Calculated properties

- rhombohedral TiRh$_3$ (R-3m): PBEsol volume 13.7 Å³ per atom [measured: TiRh3 (Pm-3m): volume = 13.96 Å³/atom (diffraction)]
- orthorhombic LaLuSe$_3$ (Pnma): HSEsol volume 26.7 Å³ per atom
- tetragonal ordered CuGa$_{0.5}$Al$_{0.5}$S$_2$ (I-42m): LDA volume 17.9 Å³ per atom
- Ga5P2AsSb2 (R3m): r2SCAN volume 24.1 Å³ per atom